DFT results

NiCa₂O₃F in P4/nmm, #129 was studied in DFT (r2SCAN), where its formation energy equals -2.64 eV/atom.
C₇H₅Br₂NO₂ in P1̄, #2 (uniaxial strain ∥ [001]: -1.5%) was studied in rVV10 (remark: doubtful), where its electron effective mass equals 5.26 m₀.
RhLaMg₂ in Cmcm, #63 was studied in hybrid DFT (HSE06) (remark: doubtful: it includes the strain energy of another functional's geometry), where its formation energy equals -0.57 eV/atom.
C in Fd-3m was studied in HSE06@PBE, where its theoretical energy band gap equals 5.25 eV. When it is measured, the band gap is 5.47 eV (diamond, 300 K).
Within DFT (r2SCAN), AlAgYLa in P4mm, #99 is found to have an average volume per atom of 25.6 Å³ per atom.
Within PET-OMAD-S (machine-learned potential), Cd₃Se₂Te in P31m, #157 is found to have a formation energy of -0.49 eV/atom.
Within DFT-PBEsol, HfS₃ in P2₁/m, #11 (uniaxial strain ∥ [010]: +0.5%) is found to have a theoretical direct band gap of 1.053 eV. Experimentally, HfS3 (monoclinic ZrSe3-type, P21/m) has a smallest direct gap of 2.3 eV (nanostructure, UV-vis-NIR absorption).
Ge₃Sb₂Se₃Te₃ in R3m, #160 was studied in SCAN, where its density of states N(E) averaged over approximately EF ± 0.4 eV equals 0.212 states/eV per atom.
Within rVV10, NiTeMoO₆ in P2₁2₁2, #18 (remark: not the ground state; doubtful) is found to have a direction-averaged hole mass mh (harmonic mean) of 2.668 m₀.
Within MACE-MPA-0 (machine-learned potential), SnSr₂O₄ in Fddd, #70 is found to have a formation energy of -2.48 eV/atom.
Within DFT (r2SCAN), Ga₅CoY in P4/mmm, #123 (ε_biax = +2.25% in the (001) plane) is found to have an out-of-plane strain ε⊥ for the (001) orientation of -1.271 %.
Within DFT (r2SCAN), RuCo3 in P-6m2 (remark: doubtful) is found to have an orbital moment m_orb of the most strongly magnetic element of 0.098 μB.
Within TPSS, Sn₃Mg₄GeP₈ in P1, #1 is found to have a theoretical energy band gap of 1.54 eV.
InHg₂AuS₄ in Pmn2₁, #31 was studied in optB86b-vdW, where its theoretical direct band gap equals 0.953 eV.
Within SevenNet-l3i5 (machine-learned potential), RuW₃N₄ in Fmm2, #42 is found to have an average volume per atom of 10.5 Å³ per atom.
CdBaNaSb in F4̄3m, #216 was studied in hybrid DFT (HSE06), where its bulk modulus B0 equals 25 GPa.
Within DFT-PBEsol, NiCu6 in C2/m (+1.5% uniaxial strain along [010]) is found to have a density of states N(E) averaged over approximately EF ± 0.2 eV of 0.429 states/eV per atom, an elastic strain energy of 1.125 meV atom⁻¹ and a tension-positive uniaxial stress of 2.041 GPa.
Within MACE-MPA-0 (machine-learned potential), Ni₅Ge in C2/m, #12 is found to have a formation energy of -0.16 eV/atom.
AlLuH₆ in R3̄m, #166 (at a pressure of 2 GPa) was studied in r2SCAN+D4, where its average volume per atom equals 7.7 Å³ per atom.
Within DFT-PBEsol, TaW6Co in P4/mmm is found to have a formation energy of 0.11 eV/atom.
Within hybrid DFT (HSE06), Ge₂HgS₂Te in P3̄m1, #164 (remark: doubtful: it includes the strain energy of another functional's geometry) is found to have a formation energy of -0.02 eV/atom.
Ru₂Pu in P6₃/mmc, #194 was studied in MACE-MPA-0 (machine-learned potential), where its elastic stiffness coefficient c44 equals 19.23 GPa and its VRH Poisson's ratio equals 0.429.
Within SevenNet-0 (machine-learned potential), InAlW₂S₈ in C2/m, #12 (C2/m ordering, 100% unlike pairs) is found to have an average volume per atom of 21.0 Å³ per atom.
Within LAK, Pb₂TeSe₆ in P3̄1m, #162 (remark: doubtful: it includes the strain energy of another functional's geometry) is found to have a formation energy of 0.08 eV/atom.
SnSc₅ZrAl in Amm2, #38 was studied in DFT (r2SCAN), where its formation energy equals -0.37 eV/atom.
RhV in Pmma, #51 (at the lattice parameters of NbRh) was studied in DFT (r2SCAN), where its density of states N(E) averaged over approximately EF ± 0.2 eV equals 0.808 states/eV per atom, its ⟨vF⟩ equals 4.296 10⁵ m/s, its spin polarisation near the Fermi level equals 10.63 % and its maximum local spin moment equals 1.808 μB.
Within WC, Sc2FeCo3 in R-3m (-0.8% biaxial strain in the (0001) plane) is found to have a net magnetization of 0.44 μB per atom.
Within hybrid DFT (HSE06), ScAlO3 in P21/m is found to have a bulk modulus B0 of 161 GPa. In experiments on ScAlO3 (Pnma), the bulk modulus is 218 GPa (isothermal equation of state from diffraction to 5.2 GPa).
Within DFT (r2SCAN), AlCoRu₂ in P4/mmm, #123 is found to have a density of states N(E) averaged over approximately EF ± 0.2 eV of 0.757 states/eV per atom, a ⟨vF⟩ of 3.632 10⁵ m/s, a spin polarisation near the Fermi level of -1.32 %, a G_VRH of 121.3 GPa, a Hill-averaged Young's modulus of 309.4 GPa and an elastic stiffness coefficient c11 of 405.9 GPa.
Within DFT (r2SCAN), Pd₄Ni₃Fe₂ in C2/m, #12 is found to have an average volume per atom of 13.0 Å³ per atom.
Within WC, MnF₃ in C2/c, #15 (udud magnetic order) is found to have a net magnetization of 0.00 μB per atom.
V₂ZnO₄ in R3m, #160 (spins antiparallel between neighbouring (112̄0) planes) was studied in DFT (r2SCAN) (remark: doubtful: the cells may be in different spin or electronic states, so their differences needn't come from the stated change), where its net magnetization equals 0.12 μB per atom.